We ran DFT-PBE on intermetallic HoIr [Pm-3m] (remark: 4f moments left out) and found that its Ir spin moment is 0.00 Bohr magnetons.
We ran DFT-r2SCAN on pyrite-type CoSe₂ and found that its net spin moment is 0.3 μ_B/atom.
Experiment gives Fe2Gd (Fd-3m) a saturation moment per atom of 1.13 μB (MgCu2 type). We ran DFT-PBEsol on cubic Laves phase Fe₂Gd and found that its net spin moment is 1.4 μ_B/atom.
When 1:2 ordered perovskite Nb₂MgBa₃O₉ is calculated with r²SCAN+rVV10, the E_f is -3.3 eV/atom.
Experimentally, CaGa2O4 (Pna21) has a = 10.189, b = 7.725, c = 9.032 Å (diffraction, on the paper's own axes). When CaGa2O4 [Pna21] is calculated with RPBE, the lattice constant a is 10.536 angstrom, the lattice parameter b is 8.000 angstrom and the lattice constant c is 9.376 angstrom.
In experiments on GaAsO4 (P3121), the formation enthalpy is -240.6 kcal/mol, or -1.739 eV/atom (298 K). When quartz-type GaAsO₄ is calculated with MS2, the E_f is -1.6 eV/atom.
We ran B3LYP on Cs [Im-3m] and found that its net spin moment is 0.0 μ_B/atom.
We ran LAK on Rb₃Sb₂Br₉ [P-3m1] and found that its E_f is -1.2 eV/atom.
Measurements on SiC (F-43m) find a refractive index of 2.65 (cubic, at 589 nm). Measurements on SiC (phase not stated) find a size of the birefringence of 0.043 (single crystal, at 589 nm). We ran DFT-HSE06 on 3C-SiC [F-43m] (remark: of the electrons alone, at long wavelengths) and found that its optical refractive index is 2.52 and its linear birefringence is 0.000.
Experiment gives Y2Fe14B (P42/mnm) an ordered moment of 2.25 μB (for Fe, 4.2 K, 4c site, neutron diffraction). We ran r²SCAN0 on the yttrium iron boride Y₂Fe₁₄B [P4₂/mnm] and found that its Y spin moment is 0.57 Bohr magnetons, its Fe spin moment is 3.25 Bohr magnetons and its B spin moment is 0.38 Bohr magnetons.
Experiment gives MnRbF3 (Pm-3m) a static permittivity of 8 (298 K, approximate, 100 Hz to 10 MHz, bridge method). We ran DFT-PBEsol on cubic MnRbF₃ and found that its ε(0) is 10.
We ran DFT-HSE06 on löllingite-type RuAs₂ and found that its calculated minimum direct band gap is 1.59 eV.
When HgIn2Te4 (I-42m) is measured, the band gap is 0.9 eV (defect stannite, single crystal, 300 K, direct, E perpendicular to c, electroreflectance). We ran CAM-B3LYP on HgIn2Te4 [I-42m] (on the r2SCAN+rVV10 structure) and found that its calculated band gap E_g is 3.4 eV.
When phenacite-type MoLi₂O₄ is calculated with PBE0 (remark: of the electrons alone, at long wavelengths), the optical refractive index is 1.63 and the linear birefringence is 0.00664.
Measurements on CaNb2O6 (Pbcn) find a = 14.986, b = 5.748, c = 5.225 Å (powder, X-ray diffraction, on the paper's own axes). When the calcium niobium oxide CaNb₂O₆ [Pbcn] is calculated with DFT-r2SCAN, the lattice constant a is 14.998 angstrom, the lattice parameter b is 5.783 angstrom and the lattice constant c is 5.217 angstrom.
We ran revPBE+D3 on the potassium gadolinium fluoride K₃GdF₆ [P2₁/c] and found that its NAC-corrected ω_max at Γ is 439 cm-1.
We ran revPBE+D3 on C14 Cr₂Ti and found that its elastic stiffness coefficient c33 is 321 GPa, its elastic stiffness coefficient c44 is 64.6 GPa and its elastic stiffness coefficient c66 is 98.8 GPa.
When hexagonal YAlO3 [P63/mmc] is calculated with r²SCAN0, the calculated minimum direct band gap is 6.97 eV.
When the lithium vanadium oxide LiV₃O₈ [P2₁/m] is calculated with r²SCANh (remark: without LO-TO splitting), the highest phonon wavenumber at q = 0 (without LO–TO splitting) is 1095 cm-1.
When the rhodium silicide Rh₂Si [Pnma] is calculated with r²SCAN+D4, the average volume per atom is 13 Å^3/atom.
When intermetallic LaAl [Cmcm] is calculated with DFT-r2SCAN, the lattice constant a is 9.471 angstrom, the lattice parameter b is 7.791 angstrom and the lattice constant c is 5.770 angstrom.
Experiment gives Y2S3 (P21/m) a band gap of 2.58 eV (monoclinic). We ran DFT-HSE06 on delta-Y2S3 [P21/m] (on the r2SCAN structure) and found that its calculated band gap E_g is 2.4 eV.
As measured, SnGeS3 (P21/c) has a band gap of 2.23 eV. We ran DFT-PBEsol on SnGeS₃ [P2₁/c] and found that its calculated minimum direct band gap is 1.41 eV.
As measured, FeCO3 (R-3c) has a bulk modulus of 123.7 GPa (siderite, adiabatic). When calcite-type FeCO₃ is calculated with LDA, Reuss's bound, as under hydrostatic pressure, the bulk modulus B is 132 GPa.
Experimentally, MnV2O4 (Fd-3m) has a volume of 11.04 Å³/atom (diffraction). When the manganese vanadium oxide MnV₂O₄ [Fd-3m] is calculated with LAK, the average volume per atom is 11 Å^3/atom.
In experiments on Ni3Sn4 (C2/m), the formation enthalpy is -168 kJ/mol (298 K). We ran r²SCAN+D3 on intermetallic Ni₃Sn₄ [C2/m] and found that its E_f is -0.2 eV/atom.
As measured, FeGa3 (P42/mnm) has a Debye temperature of 382 K (single crystal, calorimetric, T^3 term of heat capacity below 3 K). When FeGa3 [P42/mnm] is calculated with RPBE, the sound velocity, longitudinal is 5.19 km/s, the shear sound velocity is 3.08 km/s and the Debye temperature θ_D is 396 K.
In the lab, Li2ZnGe (F-43m) shows a = 6.14 Å. We ran RPBE on the lithium zinc germanide Li₂ZnGe [F-43m] and found that its lattice constant a is 6.251 angstrom.
Measurements on GaN (P63mc) find a zone-centre LO phonon of 740 cm⁻¹ (wurtzite, single crystal, 298 K, E1, Raman scattering). We ran DFT-HSE06 on wurtzite GaN [P6₃mc] (remark: the highest of several in any direction) and found that its ω_LO(Γ) is 753 cm-1.
Experimentally, Nb (Im-3m) has a volume of 18.07 Å³/atom (diffraction). We ran r²SCAN+D3 on Nb [Im-3m] and found that its average volume per atom is 18 Å^3/atom.
When wolframite-type WMnO₄ (r2SCAN+U relaxed structure) is calculated with G0W0@HSE06, the calculated minimum direct band gap is 4.09 eV.
We ran DFT-PBE on full-Heusler MnRu₂Si (remark: in its own antiferromagnetic order) and found that its net spin moment is 0.0 μ_B/atom.